Task: estimate the PET-OMat-S (machine-learned potential) result for the (001) surface of NaHg (space group Cmcm) (10.7 Å film).
Answer: surface energy 0.2 J/m2

In experiments on PbSe (Fm-3m), the volume is 28.67 Å³/atom (298 K, diffraction).
Task: estimate the PBEsol result for rock-salt PbSe (space group Fm-3m).
Answer: atomic volume 28 A^3/atom

Task: estimate the LDA result for A15 Nb3Ga.
Answer: electronic density of states near the Fermi level (within about 0.4 eV) 1.247 states/eV per atom

Q: What does HSEsol give for a (11-20) film of TaN (about 7 Å thick, with Mo for the outermost Ta) (remark: doubtful: this k-mesh is coarse for a metal)?
A: The vacuum work function is 4.5 eV.

Q: What does PW91 give for tetragonal MoGe2?
A: The electronic density of states near the Fermi level (within about 0.4 eV) is 0.270 states/eV per atom.

Q: What does revPBE+D3(BJ) give for Cu replacing Zn in Mg4ZnO5 (magnesium zinc oxide) (space group R-3m) (1 in 4) (remark: doubtful: it includes the strain energy of another functional's geometry)?
A: The ΔE_sub is 2.0 eV.

Q: What does PBEsol give for a free-standing 2D crystal of CdBiO2Cl?
A: The lattice constant a is 4.242 Å, the b-axis length is 7.461 Å and the thickness between the outermost atoms is 5.955 Å.

Task: estimate the PBE result for a neutral Ti-site vacancy in TiNbSi4 (titanium niobium silicide) (space group F222) (36-atom cell).
Answer: electronic density of states near the Fermi level (within about 0.4 eV) 0.311 states/eV per atom

Measurements on MoP (P-6m2) find a volume of 14.35 Å³/atom (diffraction).
Q: What does PBE give for WC-type MoP?
A: The atomic volume is 15 A^3/atom.

Task: estimate the PW91 result for a (010)-oriented surface of WGeSi (space group Cmcm) (8.1 Å film).
Answer: vacuum work function 4.3 eV

Q: What does LDA give for a free-standing 2D crystal of MoSTe (space group P-3m1) (4 layers)?
A: The electron affinity (EA) is 5.2 eV.

Q: What does HSE06@PBE give for the (110) surface of zinc-blende SiGe (space group F-43m) (15.7 Å film, hydrogen-capped)?
A: The calculated smallest direct gap is 1.454 eV.

Task: estimate the r²SCAN result for Cs2KAgF6 (space group Fm-3m) (remark: doubtful: the average over energy may be far from the value at the Fermi level itself, and can even change the other way).
Answer: electronic density of states near the Fermi level (within about 0.4 eV) 0.553 states/eV per atom

Measurements on Fe (bcc, Im-3m) find a mean surface energy of 2.1 J/m².
Q: What does PBEsol give for a (111)-oriented surface of bcc Fe (6.4 Å film)?
A: The surface energy is 3.2 J/m2.

Q: What does PBE+D3(BJ) give for a free-standing 2D crystal of AgAlCl4 (silver aluminum chloride) (space group C2/m) (4 layers)?
A: The VBM depth below vacuum is 6.5 eV.

Task: estimate the r²SCAN result for MoW3O12 (molybdenum tungsten oxide) (space group Im-3m) (remark: doubtful).
Answer: reciprocal of the direction-averaged inverse hole effective mass 1.818 m_0

Q: What does MACE-MPA-0+D3(BJ) (machine-learned potential) give for La2YScO6 (lanthanum yttrium scandium oxide) (space group Cm) (remark: doubtful: the cell and its end members may not have kept one structure)?
A: The formation energy referenced to the C2/m phases of LaYO3 and LaScO3 is 29.03 meV/atom.

Q: What does r²SCAN give for a (111)-oriented surface of Li3As (lithium arsenide) (space group Pm-3m) (9.1 Å film) (remark: doubtful: it includes the strain energy of another functional's geometry)?
A: The surface energy is 0.4 J/m2.

Task: estimate the rev-vdW-DF2 result for Pb2Sn2SeS3 (space group Fmm2) (remark: doubtful: it includes the strain energy of another functional's geometry).
Answer: formation energy referenced to the Pmm2 phases of PbSnS2 and PbSnSe2 4.056 meV/atom

Task: estimate the PBEsol result for a (100)-oriented surface of PtPdSi2 (platinum palladium silicide) (space group Pmn2_1) (5.3 Å film).
Answer: surface energy 1.6 J/m2

Task: estimate the PBE result for O replacing N in Zr2CN (space group P4/mmm) (1 in 8).
Answer: lattice constant a 3.294 Å, length of lattice vector c 4.647 Å, avg. dopant–NN distance (6 neighbors) 2.396 Å and relative change in volume per atom 0.104 %

In experiments on Al2O3 (amorphous), the electron affinity is 3 eV.
Q: What does LDA give for a (100)-oriented surface of theta-Al2O3 (22.9 Å film)?
A: The electron affinity (EA) is 2.8 eV.

Task: estimate the PBE result for a substitutional Sb atom in S (space group P3_221) (1 in 27).
Answer: avg. dopant–NN distance (2 neighbors) 2.467 Å and relative change in volume per atom 3.094 %

Task: estimate the PET-OMAD-S (machine-learned potential) result for NaAg2SbS4 (space group I-42m).
Answer: lowest zone-center optical phonon frequency (negative if imaginary) 33.89 cm^-1